First-principles data

Crystal  Symmetry  System  Method  Remark  Result  measured
CsRbAu2O4  Amm2  -  MACE-MPA-0+D3(BJ) (machine-learned potential)  doubtful: it relaxed to a cell whose proportions differ from the given one's by over 8%; without LO-TO splitting  highest zone-center phonon 580 cm⁻¹  -
LiZrNbAg  Pmm2, orthorhombic  -  DFT-PBE  -  bulk modulus 87 GPa  -
SiO<sub>2</sub>  C2/c, monoclinic  uniaxial strain ∥ [001]: +0.8%  HSE06@PBE  -  computed smallest direct gap 7.481 eV  unstrained SiO2 (P42/mnm): optical gap = 8.75 eV (single crystal, 290 K, optical absorption threshold)
FeMnB<sub>8</sub>  P2/m, monoclinic  -  WC  -  magnetic moment 0.05 μB per atom  -